Simulation summary

Ag2ClBr (Imma), +2.4% biaxial strain in the (001) plane by GGA-PBE → unit-cell edge length a 8.299 angstrom, unit-cell edge length b 11.75 angstrom, lattice parameter c 7.832 angstrom, density 5.761 g/cm3, mean nearest-neighbour distance 2.842 angstrom, shortest Ag–X distance (X in the first shell) 2.811 angstrom
NiCo3Si8 (Cmmm, orthorhombic), +2% biaxial strain in the (010) plane by GGA-PBE → unit-cell edge length a 7.736 angstrom, unit-cell edge length b 10.51 angstrom, lattice parameter c 3.872 angstrom, density 4.857 g/cm3, mean nearest-neighbour distance 2.326 angstrom, shortest Si–X distance (X in the first shell) 2.320 angstrom
PbSi3C3Sn (P3m1), -1.6% biaxial strain in the (0001) plane by r2SCAN+rVV10 → unit-cell edge length a 3.071 angstrom, lattice parameter c 14.33 angstrom, density 6.332 g/cm3, mean nearest-neighbour distance 2.033 angstrom, shortest C–X distance (X in the first shell) 1.870 angstrom, longest C–neighbour distance in the first coordination sphere 1.906 angstrom
Ni3Ta4Ti (I4/mcm, tetragonal) by GGA-PBE → unit-cell edge length a 10.01 angstrom, lattice parameter c 4.847 angstrom
8H-SiC by GGA-PBEsol → unit-cell edge length a 3.079 angstrom, lattice parameter c 20.14 angstrom, density 3.221 g/cm3, mean nearest-neighbour distance 1.886 angstrom, shortest C–X distance (X in the first shell) 1.885 angstrom, longest C–neighbour distance in the first coordination sphere 1.893 angstrom; vs observed: a = 3.079, c = 20.147 Å (8H); SiC (phase not stated): density 3.22 g/cm³ (298 K)
HfSiC2 (P63mc) by GGA-PBEsol → unit-cell edge length a 3.346 angstrom, lattice parameter c 10.71 angstrom, density 7.375 g/cm3, mean nearest-neighbour distance 1.945 angstrom, shortest Hf–X distance (X in the first shell) 2.075 angstrom, longest Hf–neighbour distance in the first coordination sphere 2.225 angstrom
InAlGa6P8 (Pm, monoclinic) by GGA-PBE → unit-cell edge length a 6.807 angstrom, unit-cell edge length b 3.933 angstrom, lattice parameter c 13.05 angstrom, density 3.900 g/cm3, mean nearest-neighbour distance 2.388 angstrom, conventional unit-cell parameter β 100.0 deg
Al2YSi2 (P-3m1, trigonal) by GGA-PBEsol → unit-cell edge length a 4.176 angstrom, lattice parameter c 6.494 angstrom, density 3.369 g/cm3, mean nearest-neighbour distance 2.581 angstrom, shortest Al–X distance (X in the first shell) 2.493 angstrom, longest Al–neighbour distance in the first coordination sphere 2.518 angstrom; vs observed: a = 4.195, c = 6.581 Å (powder, X-ray diffraction)
Cd3S2Se (P-3m1, trigonal) by GGA-PBEsol → unit-cell edge length a 3.875 angstrom, lattice parameter c 9.514 angstrom, density 6.448 g/cm3, mean nearest-neighbour distance 2.730 angstrom, shortest Se–X distance (X in the first shell) 2.793 angstrom, longest Se–neighbour distance in the first coordination sphere 2.793 angstrom
TaNbC (P2/m), -0.5% biaxial strain in the (001) plane by GGA-PBEsol → unit-cell edge length a 4.908 angstrom, unit-cell edge length b 3.087 angstrom, lattice parameter c 5.392 angstrom, density 11.62 g/cm3, mean nearest-neighbour distance 2.173 angstrom, shortest C–X distance (X in the first shell) 2.173 angstrom
NbTaN2 (P-6, hexagonal) by GGA-PBEsol → unit-cell edge length a 5.184 angstrom, lattice parameter c 5.784 angstrom, density 11.17 g/cm3, mean nearest-neighbour distance 2.072 angstrom, shortest N–X distance (X in the first shell) 2.031 angstrom, longest N–neighbour distance in the first coordination sphere 2.160 angstrom
InCuSe2 (P-4m2, tetragonal) by GGA-PBEsol → unit-cell edge length a 4.102 angstrom, lattice parameter c 5.740 angstrom, density 5.783 g/cm3, mean nearest-neighbour distance 2.453 angstrom, shortest In–X distance (X in the first shell) 2.617 angstrom, longest In–neighbour distance in the first coordination sphere 2.617 angstrom; vs observed: InCuSe2 (chalcopyrite, I-42d): density 5.77 g/cm³